Crystal  Space group  Case  Functional  Remark  Result  observed
C₄₉-TiSi₂ in contact with InP (110)  -  -  r2SCAN with HSE06 band edges  this method failed a lab check: a barrier's change between two contacts on one III–V crystal; this method failed a lab check: a barrier's change between two nitrides or other such compounds on Si or Ge  n-type Schottky barrier height 0.425 eV; p-type Schottky barrier height 0.911 eV  -
AlF₃ (011̄2) on top of RbI (110)  -  -  r2SCAN+rVV10 with HSE06 band edges  -  E_v(AlF₃) - E_v(RbI) -5.53 eV; E_c(AlF₃) - E_c(RbI) 0.608 eV  -
interface of SiGe (87.5% Ge) with SiGe (62.5% Ge) grown on Si₀.₅Ge₀.₅(001)  -  -  HSE06 with spin–orbit coupling  -  E_c(Si₀.₃₇₅Ge₀.₆₂₅) - E_c(Si₀.₁₂₅Ge₀.₈₇₅) -0.102 eV; E_v(Si₀.₁₂₅Ge₀.₈₇₅) - E_v(Si₀.₃₇₅Ge₀.₆₂₅) 0.261 eV; calculated band gap E_g of Si₀.₁₂₅Ge₀.₈₇₅ 0.777 eV; calculated band gap E_g of Si₀.₃₇₅Ge₀.₆₂₅ 0.936 eV  -
CuAlS₂ (110)/Ta₃N₅ (001) stack  -  -  r2SCAN+rVV10  -  ideal work of separation 1.71 J m⁻²; shortest film–substrate distance 1.87 angstrom; interfacial dipole energy 1.85 eV  -
Pm-3m FeCo(110) on Pnma GdScO3(100), fit 2  -  -  r2SCAN+rVV10 with HSE06 band edges  this method failed a lab check: a barrier's change between two metals on one substrate; 4f levels left out  n-type Schottky barrier height 2.22 eV; p-type Schottky barrier height 4.06 eV  -
VN (100)/cubic CdS (100) stack  -  -  r2SCAN+rVV10  this method failed a lab check: work of separation  ideal work of separation 0.859 J m⁻²  -
Pd₃Te₂ (010)/KCl (100)  -  -  r2SCAN+rVV10 with HSE06 band edges  this method failed a lab check: a barrier's change between two metals on one substrate  n-type Schottky barrier height 3.19 eV; p-type Schottky barrier height 3.41 eV  -
tetragonal Sr₃Cd₂Sb₂F₄  I4/mmm, No. 139  V_F defect  the study of a defect (r2SCAN+rVV10, against HSE06's band edges)  -  ΔE_f of the defect at midgap under optimal growth conditions for its formation 1.28 eV  -
In (101)/LiF (100) stack  -  -  r2SCAN+rVV10  this method failed a lab check: work of separation  ideal work of separation 0.278 J m⁻²  -
YSi in contact with BeTe (110)  -  -  r2SCAN  -  interfacial energy -0.919 J m⁻²  -
tetragonal Na₃CuTa₄O₁₂ (001)  P4̄m2, No. 115  -  r2SCAN  may be polar  surface formation energy 1.31 J m⁻²  -
SrTiO₃ (110)/Ca₂SnO₄ (101) stack  -  -  r2SCAN+rVV10  -  ideal work of separation 1.27 J m⁻²; shortest film–substrate distance 1.89 angstrom; interfacial dipole energy 1.24 eV  -
hexagonal Nb₂CP  P6₃/mmc, No. 194  -  r2SCAN  -  average volume per atom 13.7 Å³/atom  -
Fe (110)/BaF₂ (110)  -  -  r2SCAN+rVV10 with HSE06 band edges  this method failed a lab check: a barrier's change between two metals on one substrate  n-type Schottky barrier height 2.50 eV; p-type Schottky barrier height 6.33 eV  -
cubic CdS (110)/RuSe₂ (100) stack, fit 2  -  -  r2SCAN+rVV10  -  ideal work of separation 0.802 J m⁻²; shortest film–substrate distance 2.52 angstrom; interfacial dipole energy 0.387 eV  -
Al (100)/CoCr₂O₄ (110) stack  -  -  r2SCAN+rVV10  this method failed a lab check: work of separation  ideal work of separation 2.22 J m⁻²  -
Al alloyed with Zr (T = 600 K)  -  -  r2SCAN  -  minimum segregation energy -0.743 eV; change in crystal volume due to one solute atom 9.44 Å^3  -
tetragonal NaB₇C₂  P4/mmm, No. 123  -  HSE06  -  calculated smallest direct band-gap energy E_g,dir 1.43 eV  -
LaB₆ (111)/SrCl₂ (111) stack  -  -  r2SCAN+rVV10  -  shortest film–substrate distance 3.16 angstrom; interfacial dipole energy 0.0764 eV  -
I41/a BaWO4(001) on P-4m2 InGaAs2(001) [zincblende (100)]  -  -  r2SCAN+rVV10 with HSE06 band edges  -  E_v(BaWO₄) - E_v(InGaAs₂) -4.37 eV; E_c(BaWO₄) - E_c(InGaAs₂) 1.28 eV  -
Pd (111)/SiO₂ (0001) (quartz type) stack  -  -  r2SCAN+rVV10 with HSE06 band edges  -  n-type Schottky barrier height 2.97 eV  Pd on SiO2 (amorphous): Schottky barrier for electrons = 4.2 eV (film)
trigonal GeO₂ (101̄0) on top of GaPO₄ (101̄0), fit 2  -  -  r2SCAN+rVV10 with HSE06 band edges  -  E_v(GeO₂) - E_v(GaPO₄) 1.08 eV; E_c(GeO₂) - E_c(GaPO₄) -0.203 eV  -
Cmcm TiSi2(010) on R-3c InF3(01-12), fit 4  -  -  r2SCAN+rVV10  -  shortest film–substrate distance 1.89 angstrom; interfacial dipole energy -2.10 eV  -
interface of GeSn (12.5% Sn) with SiSn (3.125% Sn) grown on Si₀.₂₅Ge₀.₇₅(110)  -  -  HSE06 with spin–orbit coupling  -  E_c(Si₀.₉₆₈₇₅Sn₀.₀₃₁₂₅) - E_c(Ge₀.₈₇₅Sn₀.₁₂₅) -0.153 eV; E_v(Ge₀.₈₇₅Sn₀.₁₂₅) - E_v(Si₀.₉₆₈₇₅Sn₀.₀₃₁₂₅) 0.898 eV; calculated band gap E_g of Ge₀.₈₇₅Sn₀.₁₂₅ 0.142 eV; calculated band gap E_g of Si₀.₉₆₈₇₅Sn₀.₀₃₁₂₅ 0.888 eV  -
GaN with an amorphous Si₀.₈Ge₀.₂O₂ overlayer  -  -  r2SCAN with hybrid band edges  a learned potential made the glass; this method failed a lab check: barrier for electrons  electron barrier height 3.10 eV  -
Au in contact with BP (110)  -  -  r2SCAN with HSE06 band edges  this method failed a lab check: a barrier's change between two contacts on one III–V crystal; this method failed a lab check: a barrier's change between two nitrides or other such compounds on Si or Ge  n-type Schottky barrier height 1.14 eV; p-type Schottky barrier height 0.803 eV  Au on BP: Schottky barrier for holes = 0.87 eV (300 K, p-type, atomically clean surface, photoresponse)
Ru (0001)/B₆O (0001) stack  -  -  r2SCAN+rVV10  -  shortest film–substrate distance 2.08 angstrom; interfacial dipole energy -0.439 eV  -
hexagonal Ta₄CN₃  P6̄m2, No. 187  partner: Al(001)  r2SCAN+rVV10  -  interfacial adhesion work W_adh with Al(001) at the r²SCAN+rVV10 level 4.88 J m⁻²  -
hexagonal NbP  P6̄m2, No. 187  -  r2SCAN  -  K_0 192 GPa  NbP (I41md): bulk modulus = 207 GPa (synchrotron XRD in a diamond anvil cell)
monolayer MoTe2 on Ag(100)  -  -  r2SCAN+rVV10 with HSE06 band edges  this method failed a lab check: a barrier's change between two contacts, against spectra  n-type Schottky barrier height 0.460 eV; p-type Schottky barrier height 0.916 eV  -
AlGaN₂ (010) [wurtzite (10-10)]/AuI (001) stack  -  -  r2SCAN+rVV10  -  ideal work of separation 0.339 J m⁻²; shortest film–substrate distance 3.33 angstrom; interfacial dipole energy 0.537 eV  -
Pm-3m NbRh3(110) on Fm-3m PbTe(110)  -  -  r2SCAN+rVV10  this method failed a lab check: work of separation  ideal work of separation 2.32 J m⁻²  -